Simulation summary

compound, space group, system, functional, result, observed
Pt3V, Pmmn, -, PET-OMat-S (machine-learned potential), formation energy -0.47 eV/atom, "Pt3V (I4/mmm): formation enthalpy -110 kJ/mol, or -0.284 eV/atom (direct synthesis calorimetry at 1473 K)"
InLaS2, R-3m, at 1 GPa, TM, volume 27.6 Å³/atom, -
Ni5SnAs2, Immm, -, PBEsol+DMFT, largest lasting moment of a d shell in the paramagnet 0.072 μB; largest instantaneous moment of a d shell 0.988 μB; mass enhancement of the quasiparticles 1.327, -
AgBi2Pd9, P4/mmm, -, r2SCAN+SOC, volume 16.6 Å³/atom, -
Si2Ta3Zr, Fmm2, -, DFT (PBEsol), density of states within about 0.2 eV of the Fermi level 0.592 states/eV per atom, -
C2H9N11O8, C2/c, -, HSE06+D3(BJ), mean electron effective mass 4.88 m_e, -
HgS4Zn3, P3m1, -2% biaxial strain in the (0001) plane, evGW0@r2SCAN, theoretical smallest direct gap 1.957 eV, -
Al2Ba3O9Ti, P-3m1, -, DFT (r2SCAN), density of states within about 0.4 eV of the Fermi level 0.711 states/eV per atom, -
AuGa2NiZn4, P4/mmm, -, DFT (PBEsol), density of states within about 0.2 eV of the Fermi level 0.356 states/eV per atom, -
Al2Ga5Sb7, I-4m2, +2.4% uniaxial strain along [001], r2SCAN-L, theoretical band gap 0.49 eV, -
orthorhombic AgCNS, Pnnm, +2% uniaxial strain along [001], GW (G0W0@r2SCAN), theoretical smallest direct gap 3.868 eV, -
Cd2SeTe, P3m1, -, DFT (r2SCAN), shear modulus (Hill average) 14.11 GPa; Young's modulus (Hill average) 38.25 GPa; energy relative to the Pmn21 structure 9.90 meV/atom; Poisson's ratio (Hill average) 0.355; longitudinal speed of sound in a polycrystal 3.352 km/s, -
Co2Ni3, C2/c, -, MEAM (force field), shear modulus (Hill average) 91.23 GPa; Young's modulus (Hill average) 237.8 GPa; Poisson's ratio (Hill average) 0.303; longitudinal speed of sound in a polycrystal 6.042 km/s; transverse speed of sound in a polycrystal 3.211 km/s; elastic Debye temperature 479.8 K, "Co0.4Ni0.6 (alloy, Fm-3m): Young's modulus 199.07 GPa (film, electrodeposited)"
Au4GeLi4, I4/mmm, -, DFT (PBEsol), formation energy -0.38 eV/atom, -
AlAu2Mg, Fm-3m, -, hybrid DFT (HSE06), theoretical band gap 0.00 eV, -
Na2O4RbV, I-42m, -, DFT (PBEsol), mean electron effective mass 2.10 m_e, -
WCo3, R-3m, -, v2-sregTM, net magnetic moment 0.25 μB/atom, -
Ge3WZr4, I4/mcm, -, LDA+SOC, density of states within about 0.4 eV of the Fermi level 0.612 states/eV per atom, -
CuGa2Te4, Aem2, -, r2SCAN+rVV10, formation energy -0.28 eV/atom, -
P3Se4, R-3m, -, SOGGA, theoretical band gap 0.00 eV, -
YPd6Sb, P4/mmm, "+2.4% uniaxial strain along [001], other dimensions held", OFR2, density of states within about 0.2 eV of the Fermi level 0.439 states/eV per atom, -
Ga2N7Sc3Y2, R3m, -2.4% biaxial strain in the (0001) plane, hybrid DFT (HSE06), theoretical band gap 1.27 eV, -
AgFGeSe, P4/nmm, -, DFT (r2SCAN), hole mass (harmonic mean over directions) 0.420 m_e, -
AsPb, P-3m1, -, optPBE-vdW, formation energy 0.16 eV/atom, -